DFT results

Within PBE+U, rhombohedral NiTlSbO₄ (R3̄) is found to have a net moment of 0.00 μB/atom.
Within r2SCAN meta-GGA, orthorhombic Na₃PS₂Se₂ (Fmm2) is found to have a bulk modulus of 24 GPa.
Within rev-vdW-DF2, monoclinic WTiMo₂Se₈ (Pm) is found to have an energy of formation of -0.63 eV/atom.
orthorhombic ytterbium dihydride (Pnma) ([100] axis strained by +2%, remaining dimensions unchanged) was studied in HSE06 hybrid DFT (remark: 4f levels left out), where its calculated band gap equals 3.98 eV.
Within DFT (PBEsol), hexagonal LaGa₂ (P6/mmm) is found to have a volume of 23.1 Å³/atom. In the lab, LaGa2 (P6/mmm) shows a volume of 23.79 Å³/atom (diffraction).
Within WC, hexagonal NbMoS₄ (P6̄m2) (biaxially strained by +2% in the (0001) plane) (remark: doubtful: it includes the strain energy of another functional's geometry) is found to have an energy relative to the unstrained cell of 11.01 meV/atom.
A 2D sheet of AgP₂BiSe₆ (isotropic in-plane strain of +3%) was studied in revPBE+D3(BJ), where its electron affinity equals 4.32 eV.
Within DFT (PBEsol), orthorhombic Hf₂ZrNb₂N₅ (Immm) (biaxially strained by +1.5% in the (001) plane) is found to have a volume of 11.3 Å³/atom.
Within LAK, a 2D sheet of magnesium aluminum hydride (isotropic in-plane strain of +0.5%) is found to have a calculated smallest direct gap of 5.381 eV.
NbRe (Cmmm) was studied in r2SCAN meta-GGA, where its volume equals 16.1 Å³/atom.
Within r²SCAN+D3(BJ), simple cubic tin is found to have a volume of 27.9 Å³/atom. As measured, Sn (I41/amd) has a volume of 27.06 Å³/atom (298 K, diffraction).
PbHgS2 (R-3m) was studied in r2SCAN meta-GGA (remark: doubtful), where its hole mass (harmonic mean over directions) equals 0.328 m_e.
Within HSE06 hybrid DFT, orthorhombic Sc₃InAl₂N₆ (Amm2) (in the Sc₃GaAl₂N₆ lattice) is found to have a calculated smallest direct gap of 2.721 eV.
Within PBE+D3(BJ), CuSbCl2I2 (P3m1) (remark: doubtful) is found to have a shortest distance from Cu to its first shell of neighbours of 2.697 Å.
Within EAM (force field), FePd9 (P-6m2) is found to have a volume of 14.5 Å³/atom.
orthorhombic Au₂AgGe (Amm2) (in the Au₂AgSn lattice) was studied in r2SCAN meta-GGA, where its mean distance to the nearest neighbour equals 2.855 Å and its mean distance from the Ge site to its 12 nearest neighbours equals 3.005 Å.
Within r2SCAN meta-GGA, orthorhombic KNaMnF₄ (Amm2) is found to have a net moment of 0.00 μB/atom.
delafossite cuprous aluminate (R3̄m) was studied in DFT (PBEsol), where its calculated smallest direct gap equals 2.516 eV.
Within MACE-MPA-0 (machine-learned potential), rhombohedral ordered RuGe₀.₂₅Si₀.₇₅ (R3) is found to have a volume of 13.6 Å³/atom.
orthorhombic In₂GaSb₃ (Imm2) was studied in DFT (PBE), where its energy of formation equals -0.13 eV/atom.
Within DFT-LDA, rhombohedral MnBi₂Se₂Te₂ (R3m) (biaxially strained by +2% in the (0001) plane) is found to have a net moment of 0.71 μB/atom.
Within PBE0@PBE, trigonal Al₄TeSe₂S (P3m1) is found to have a calculated band gap of 1.99 eV.
orthorhombic InOH (Fddd) was studied in DFT (PBE), where its volume equals 12.3 Å³/atom.
Within MACE-MPA-0 (machine-learned potential), CuAl2O4 (Fd-3m) (on the lattice of CuGa2O4) is found to have a longitudinal speed of sound in a polycrystal of 6.837 km/s, a transverse speed of sound in a polycrystal of 3.880 km/s and an elastic Debye temperature of 582.5 K.
rhombohedral Cs₄SnGeBr₁₂ (R3̄m) (+3.38% [11̄00]/[0001] shear strain) was studied in HSE06@PBE, where its calculated band gap equals 1.99 eV.
Within MACE-MPA-0 (machine-learned potential), cubic Zn₂AlTaO₆ (Fm3̄m) (remark: without LO-TO splitting) is found to have a top optical phonon of 912 cm-1.
Within SevenNet-0 (machine-learned potential), orthorhombic ordered Zr₀.₇₅Ti₀.₂₅O₂ (Pmmm) is found to have a volume of 10.9 Å³/atom.
Within DFT (PBE), monoclinic Ge₆SSe₅ (C2/m) is found to have a density of 5.360 g/cm³, a mean distance to the nearest neighbour of 2.781 Å, a lattice constant a of 6.891 Å, a lattice constant b of 11.94 Å, a lattice constant c of 6.891 Å and a β of the conventional cell of 109.5 °.
Within DFT (PBE), ScGa2AlO6 (R3) is found to have a lattice constant a of 5.093 Å, a lattice constant c of 13.58 Å, a density of 5.018 g/cm³, a mean distance to the nearest neighbour of 1.942 Å, a shortest distance from Sc to its first shell of neighbours of 2.045 Å and a longest distance from Sc to its first shell of neighbours of 2.204 Å.
rhombohedral AlBSb₂ (R3m) (biaxially strained by +2.25% in the (0001) plane) was studied in SCAN (remark: doubtful: the average over energy may be far from the value at the Fermi level itself, and can even change the other way), where its density of states within about 0.2 eV of the Fermi level equals 0.029 states/eV per atom.
Within SevenNet-0 (machine-learned potential), Pb2NbSnO6 (P4/mmm) is found to have a volume of 14.1 Å³/atom.
Within DFT (PBE), hexagonal Al₅C₃As (P6₃mc) is found to have a density of states within about 0.4 eV of the Fermi level of 0.103 states/eV per atom.